When AuBa6In [I4/mmm, tetragonal] is calculated with r2SCAN+rVV10, the average DOS within approximately ±0.2 eV of the Fermi level is 0.950 states/eV per atom. When Co2FeZr2 [Immm, orthorhombic] is calculated with PBEsol+DMFT, the largest screened d-shell local moment in the paramagnetic phase is 1.549 μ_B and the maximum instantaneous local moment of a d shell is 2.208 μ_B. We ran DFT (r2SCAN) on rhombohedral Lu6MoO12 [R-3] (remark: doubtful) and found that its mh* (harmonic average over directions) is 2.143 m_e. We ran GFN1-xTB (tight binding) on Ge14PbSi [P3m1, trigonal] (under 2 GPa pressure) and found that its average DOS within approximately ±0.4 eV of the Fermi level is 0.113 states/eV per atom. We ran r2SCAN+D3(BJ) on C4HN5 [P2_1/c, monoclinic] and found that its shortest N–neighbor distance in the first coordination shell is 1.023 Å and its longest N–neighbour distance in the first coordination sphere is 1.339 Å. When CHf3N3Nb [Amm2, orthorhombic] is calculated with PBEsol+DMFT, the largest screened d-shell local moment in the paramagnetic phase is 0.128 μ_B, the maximum instantaneous local moment of a d shell is 1.631 μ_B and the quasi-particle mass in units of the bare band mass is 1.071. When SeO (selenium monoxide) [Ama2, orthorhombic] is calculated with r2SCAN+D3(BJ), the mh* (harmonic average over directions) is 0.630 m_e. We ran r2SCAN-L on CdS4Te2Zn5 [R3, rhombohedral] and found that its mean atomic volume is 23 Å³ per atom. When FeGePb [Pbcm, orthorhombic] is calculated with DFT (r2SCAN), the net spin moment is 0.8 μ_B/atom. We ran DFT (PBEsol) on FeRu2V5 [I4/mmm, tetragonal] and found that its average DOS within approximately ±0.2 eV of the Fermi level is 0.857 states/eV per atom. We ran evGW0@PBEsol on AsHRb2Sn [P2_1/m, monoclinic] and found that its calculated minimum direct energy gap is 1.361 eV. We ran DFT (PBEsol) on AlP2Ti5Zr [Amm2, orthorhombic] (keeping the ZrTi5AlAs2 lattice) and found that its calculated band gap Eg is 0.0 eV. When Cu3In8Ir [Pm-3m, cubic] (under 4.5 GPa pressure) is calculated with DFT (PBEsol) (remark: doubtful), the average DOS within approximately ±0.4 eV of the Fermi level is 0.400 states/eV per atom. We ran hybrid DFT (HSE06) on CuGe2Mn5 [Amm2, orthorhombic] (-3% [010] uniaxial strain) and found that its net spin moment is 2.5 μ_B/atom. We ran hybrid DFT (HSE06) on Cd3MgS2Se2 [R-3m, rhombohedral] and found that its calculated band gap Eg is 1.2 eV. When InLa2O2 [I4/mmm, tetragonal] is calculated with DFT (r2SCAN), the a is 4.044 Å, the c-axis lattice parameter is 14.99 Å, the theoretical density is 5.753 g/cm^3 and the mean nearest-neighbour distance is 2.654 Å. We ran DFT (PBEsol) on rock salt tin antimonide [Fm-3m, cubic] and found that its transverse sound velocity vt of the polycrystalline aggregate is 2.006 km s⁻¹ and its Debye temperature (elastic) is 218.9 K. In the lab, SnSb (rhombohedral, incommensurately modulated superlattice, R-3m) shows a Debye temperature of 208 K (calorimetric, specific heat). We ran hybrid DFT (HSE06) on TiMn2Se6 [P-3m1] (at 2 GPa) and found that its largest on-site spin moment is 3.687 μ_B. When CrMoP2 [P-6m2, hexagonal] (ordered P-6m2 structure with 6% unlike-atom pairs) is calculated with PET-OMat-S (machine-learned potential), the mean atomic volume is 13 Å³ per atom. We ran DFT (r2SCAN) on Ba6GaBiSb [P-6] and found that its mean atomic volume is 43 Å³ per atom. We ran HSE06+D3(BJ) on HITeZr [R3m, rhombohedral] and found that its mean atomic volume is 21 Å³ per atom. We ran DFT (r2SCAN) on Ba2GaNbO6 [P4/mmm, tetragonal] (-2.4% [100] uniaxial strain) and found that its E_strain is 6.481 meV atom⁻¹ and its uniaxial stress σ (positive in tension) is -6.682 GPa. When Au2HfSSe2 [C2/m] is calculated with DFT (PBEsol) (remark: doubtful: the gap is so narrow that the bands may be inverted), the mh* (harmonic average over directions) is 0.424 m_e. We ran WC on SbVZr [I4/mmm, tetragonal] and found that its average DOS within approximately ±0.2 eV of the Fermi level is 0.641 states/eV per atom. We ran rMS-RPBEl on AgAsNP [P1, triclinic] (remark: doubtful: it includes the strain energy of another functional's geometry) and found that its total-energy difference E − E(ordered I212121) is 39.78 meV atom⁻¹. When Hf3S5Te [P3m1] (+3% shear strain between [11-20] and [0001]) is calculated with OFR2, the average DOS within approximately ±0.2 eV of the Fermi level is 0.201 states/eV per atom. We ran DFT (r2SCAN) on Mg4Pd3Cd [R-3m] (on the lattice of Mg4Pd3Zn) and found that its bulk modulus K is 107 GPa. We ran DFT (r2SCAN) on AgInSiSe4 [I-4] and found that its formation energy per atom is -0.5 eV/atom. When TiMo3N4 [P2/m] (+4.5% biaxial strain in the (001) plane) is calculated with DFT (r2SCAN), the a is 5.155 Å, the cell parameter along the b axis is 2.987 Å, the c-axis lattice parameter is 5.493 Å, the theoretical density is 7.690 g/cm^3, the mean nearest-neighbour distance is 2.187 Å and the shortest Ti–neighbor distance in the first coordination shell is 2.170 Å. We ran DD-RSH-CAM on SiO2 (silica) [Cc, monoclinic] and found that its calculated minimum direct energy gap is 10.89 eV. In the lab, SiO2 (P42/mnm) shows an optical gap of 8.75 eV (single crystal, 290 K, optical absorption threshold). When Mn6STe5 [R32, rhombohedral] is calculated with DFT (r2SCAN) (remark: not the ground state; doubtful: it relaxed to a cell whose proportions differ from the given one's by over 8%), the mean atomic volume is 24 Å³ per atom. When CuScSeTe [R3m] (-4.5% uniaxial strain along [11-20], other dimensions held) is calculated with DFT (r2SCAN), the mean nearest-neighbour distance is 2.527 Å, the shortest Se–neighbor distance in the first coordination shell is 2.494 Å and the longest Se–neighbour distance in the first coordination sphere is 2.614 Å.